cubic BaSnO₃ (Pm3̄m, cubic) by revPBE → polycrystalline P-wave velocity 5.884 km s⁻¹, transverse elastic wave velocity in the polycrystal 3.598 km s⁻¹, Debye temperature from elastic constants 478.0 K; vs expt.: longitudinal speed of sound = 6.373 km/s (polycrystal, 95% dense, ultrasonic pulse-echo), transverse speed of sound = 3333 m/s (cubic, single crystal, 298 K), Debye temperature = 522 K (ceramic, from elastic constants, 95% dense, ultrasonic pulse-echo)
CsCl-type CsI by PET-MAD-S 1.6 (machine-learned potential) → polycrystalline P-wave velocity 2.260 km s⁻¹, transverse elastic wave velocity in the polycrystal 1.346 km s⁻¹, Debye temperature from elastic constants 121.5 K; vs expt.: longitudinal speed of sound = 2.225 km/s (CsCl type, 286 K, Hill average of single-crystal elastic constants, ultrasonic pulse), transverse speed of sound = 1.267 km/s (CsCl structure, polycrystal, derived from elastic constants and density, VRH average), Debye temperature = 126.2 K (CsCl structure, 0 K, from elastic constants, low-temperature limit)
3C-SiC (F-43m) by GGA-PBE → polycrystalline P-wave velocity 12.06 km s⁻¹, transverse elastic wave velocity in the polycrystal 7.663 km s⁻¹, Debye temperature from elastic constants 1146 K; vs expt.: longitudinal speed of sound = 11.2 km/s (cubic), Debye temperature = 1200 K (3C, quoted as acoustic-phonon Debye temperature, approximate); SiC (phase not stated): transverse speed of sound = 7.3 km/s
Ba₂TiRuO₆ (Fm3̄m, cubic) by SevenNet-l3i5 (machine-learned potential) → polycrystalline P-wave velocity 6.454 km s⁻¹, transverse elastic wave velocity in the polycrystal 3.601 km s⁻¹, Debye temperature from elastic constants 504.6 K
AuZn₃ (Pm3̄m, cubic) by PET-OMAD-S (machine-learned potential) → polycrystalline P-wave velocity 3.681 km s⁻¹, transverse elastic wave velocity in the polycrystal 1.436 km s⁻¹, Debye temperature from elastic constants 198.7 K
LiZnP (F4̄3m, cubic) by MACE-MPA-0 (machine-learned potential) → polycrystalline P-wave velocity 5.995 km s⁻¹, transverse elastic wave velocity in the polycrystal 3.505 km s⁻¹, Debye temperature from elastic constants 460.3 K
C15 ZrZn2 (Fd-3m) by SevenNet-0 (machine-learned potential) → polycrystalline P-wave velocity 4.554 km s⁻¹, transverse elastic wave velocity in the polycrystal 1.986 km s⁻¹, Debye temperature from elastic constants 259.8 K; vs expt.: Debye temperature = 340 K (single crystal, calorimetric, T^3 term of the specific heat below 7 K)
TaW (Pm-3m) by GGA-PBE → polycrystalline P-wave velocity 4.393 km s⁻¹, transverse elastic wave velocity in the polycrystal 2.008 km s⁻¹, Debye temperature from elastic constants 261.8 K